Simulation summary

Q: What does DFT-r2SCAN give for CsY₂TlSe₄ [P6̄m2] (+0.5% [0001] uniaxial strain)?
A: The static dielectric constant is 14.5.

Q: What does DFT-HSE06 give for NiCuAl2 [P4/mmm]?
A: The density of states within about 0.2 eV of the Fermi level is 0.169 states/eV per atom, the mean Fermi velocity is 11.74 10⁵ m/s, the shear modulus (Hill average) is 70.27 GPa, the Young's modulus (Hill average) is 182.0 GPa, the elastic constant C11 is 274.3 GPa and the elastic constant C12 is 44.89 GPa.

Q: What does DFT-PBEsol give for Cs₂La₂SSe₃ [P3m1]?
A: The elastic Debye temperature is 200.4 K.

Q: What does DFT (LDA) give for Ag₂Ga₂S₃Te [C2] ((001) biaxial strain, ε = -1.5%)?
A: The calculated smallest direct gap is 0.731 eV.

Q: What does PBEsol+D3(BJ) give for NaGeO₆I [P312]?
A: The elastic constant C33 is 60.28 GPa, the elastic constant C44 is 22.01 GPa, the Poisson's ratio (Hill average) is 0.266, the longitudinal speed of sound in a polycrystal is 5.121 km/s, the transverse speed of sound in a polycrystal is 2.893 km/s and the elastic Debye temperature is 415.8 K.

Q: What does DFT-r2SCAN give for Ti4Ru3Cu [Pmmm]?
A: The volume is 14.4 Å³ per atom.

Task: estimate the PET-OMAD-S (machine-learned potential) result for ordered HgS₀.₆Te₀.₄ [R3m] (remark: without LO-TO splitting).
Answer: highest zone-center phonon frequency 273 cm⁻¹

Task: estimate the DFT-PBEsol result for L12 Pt₃Ag [Pm3̄m] (remark: doubtful).
Answer: mean Fermi velocity 4.036 10⁵ m/s

Q: What does DFT-HSE06 give for CuRh₂Zn [I4̄m2]?
A: The net magnetic moment is 0.31 μB per atom.

Task: estimate the DFT-r2SCAN result for Mg₂HgP₂ [P3m1].
Answer: hole mass (harmonic mean over directions) 0.501 m_e

In experiments on unstrained Si (Fd-3m), the band gap is 1.1 eV (bulk).
Task: estimate the MGGAC result for elemental silicon [C2/m] ((001) biaxial strain, ε = +4.5%).
Answer: calculated band gap 0.52 eV

As measured, Co2MnGa (Fm-3m) has a highest zone-centre phonon of 260 cm⁻¹ (film, room-temperature infrared reflectance and transmittance).
Q: What does HISS give for Heusler Co2MnGa [Fm-3m] (remark: doubtful; without LO-TO splitting)?
A: The highest zone-center phonon frequency is 252 cm⁻¹.

Task: estimate the DFT-HSE06 result for ordered Cd₀.₅Hg₀.₅Te [Pmn2₁].
Answer: calculated band gap 0.67 eV

Q: What does N12 give for magnesium germanium nitride [R3̄m] ((101̄0) biaxial strain, ε = -1.5%)?
A: The volume is 9.0 Å³ per atom.

Task: estimate the SevenNet-l3i5 (machine-learned potential) result for L12 TiPd₃ [Pm3̄m] ((001) biaxial strain, ε = +2%).
Answer: energy relative to the unstrained cell 7.021 meV/atom and mean in-plane stress, positive in tension 3.571 GPa

Q: What does MS-B86bl give for silver monofluoride [P6₃/mmc] ((0001) biaxial strain, ε = -2.4%)?
A: The energy relative to the unstrained cell is 2.640 meV/atom and the mean in-plane stress, positive in tension is -0.959 GPa.

Q: What does GFN1-xTB (tight binding) give for Sn2Ge5Si [P3m1] (+3% uniaxial strain along [0001], other dimensions held)?
A: The energy relative to the unstrained cell is 8.485 meV/atom and the uniaxial stress, positive in tension is 3.329 GPa.

Task: estimate the v2-sregTM result for tungsten digermanide [I4/mmm].
Answer: calculated band gap 0.00 eV

Q: What does DFT-r2SCAN give for ScPtGa [P6₃/mmc] (remark: without LO-TO splitting)?
A: The highest zone-center phonon frequency is 281 cm⁻¹.

Q: What does DFT-PBEsol give for CaHfIr₂Al [I4̄m2]?
A: The bulk modulus is 131 GPa.

Q: What does DFT-r2SCAN give for La₄In₄SeS [C2/m]?
A: The volume is 28.8 Å³ per atom.

Q: What does DFT-HSE06 give for Al₈C₂S₇O [Cm] (remark: doubtful: the cell and its end members may not have kept one structure)?
A: The energy of mixing from Al4CO4 and Al4CS4 in the Cmc21 structure is 79.96 meV/atom.

Task: estimate the HSEsol result for gamma-iron disilicide (+1% biaxial (111) strain at constant perpendicular cell length).
Answer: lowest optical phonon at the zone centre (negative if imaginary) 269.7 cm⁻¹

Q: What does DFT-r2SCAN give for Sc2InYN4 [P2/m]?
A: The shear modulus (Hill average) is 128.1 GPa, the Young's modulus (Hill average) is 314.1 GPa, the Poisson's ratio (Hill average) is 0.226, the longitudinal speed of sound in a polycrystal is 7.918 km/s and the transverse speed of sound in a polycrystal is 4.712 km/s.